Calculations on ordered Hf₀.₅Zr₀.₅SiO₄ (I4̄m2, #119) with mBJ yield a calculated electronic band gap of 5.89 eV.

With rVV10, we obtain for In substituting for Ge in GeSb2Se4 (R3m) (25% In) a unit-cell parameter a of 4.107 Å, a cell parameter along the c axis of 39.36 Å, an average distance from the dopant site to its 3 nearest neighbors of 2.778 Å and a relative change in volume per atom of 0.532 %.

Calculations on the (100) facet of AgIO₄ (I4̄2m, #121) (13.0 Å slab) with r2SCAN yield an ionization energy of 6.86 eV.

With PW91, we obtain for the (001) facet of CrB-type BV (7.4 Å slab) (remark: doubtful: it includes the strain energy of another functional's geometry) a surface formation energy of 3.82 J m-2.

With PBEsol, we obtain for Fe₃Ni₂ (Fmmm, #69) a unit-cell parameter a of 3.044 Å, a b-axis lattice constant of 3.758 Å, a cell parameter along the c axis of 18.91 Å, a volumetric mass density of 8.751 g cm⁻³, a mean NN distance of 2.400 Å and a smallest interatomic separation of 2.393 Å.

Calculations on the (100) facet of Mn₂P₂PtRu (Pmn2₁, #31) (5.4 Å slab) with PBEsol yield a mean density of states in a window of roughly ±0.2 eV centred on E_F of 0.667 states/eV per atom, a spin polarization near E_F of -10.21 % and a maximum site-projected spin moment of 3.329 μB.

Calculations on AlLaO₃ (I4/mcm, #140) with MACE-MPA-0 (machine-learned potential) yield an average volume per atom of 11.2 Å^3/atom. Experiment gives AlLaO3 (Pm-3m) a volume of 11.11 Å³/atom (diffraction).

With PBEsol, we obtain for Ba8HfZrO12 (R-3) a volumetric mass density of 6.545 g cm⁻³, a mean NN distance of 2.352 Å, a unit-cell parameter a of 10.33 Å, a cell parameter along the c axis of 12.85 Å, an avg. distance from Hf to its 6 NNs of 2.116 Å and an avg. distance from Zr to its 6 NNs of 2.130 Å.

Calculations on the (100) surface of Lu2Pd2Pb (P4/mbm) (11.5 Å film) with LDA yield a vacuum work function of 3.56 eV.

Calculations on ordered Al₀.₃₇₅In₀.₁₂₅Ga₀.₅As (P3m1, #156) with PET-MAD-S 1.6 (machine-learned potential) yield a polycrystalline shear modulus in the Voigt-Reuss-Hill approximation of 37.81 GPa, a VRH-averaged elastic modulus E of 94.89 GPa, a c11 of 119.9 GPa, a c12 of 43.17 GPa, a c13 of 28.32 GPa and a c33 of 141.6 GPa.

With LDA, we obtain for the (100) surface of Li2HfO3 (C2/m) (4.7 Å film) an ionization energy of 6.13 eV.

Calculations on neutral antisite bismuth on the sulfur sublattice (Bi_S) in demicheleite-(I) (BiIS) (Pnma, #62) (vs. pure elements, 24 atoms/cell) with MACE-MPA-0+D3(BJ) (machine-learned potential) yield a formation enthalpy of 1.65 eV.

With optB88-vdW, we obtain for Al₉Nb₃Ti₄ (P4/mmm, #123) a mean density of states in a window of roughly ±0.4 eV centred on E_F of 0.638 states/eV per atom.

With PET-OMat-S (machine-learned potential), we obtain for rock-salt INa an average volume per atom of 34.9 Å^3/atom. As measured, it has a volume of 33.90 Å³/atom (diffraction).

Calculations on InGaSb2 (Cm) with PBEsol yield a mean density of states in a window of roughly ±0.4 eV centred on E_F of 0.387 states/eV per atom.

With LDA, we obtain for the (112̄0) facet of CGeSiSn (P3m1, #156) (5.6 Å slab) (remark: doubtful: it includes the strain energy of another functional's geometry) a surface formation energy of 1.18 J m-2.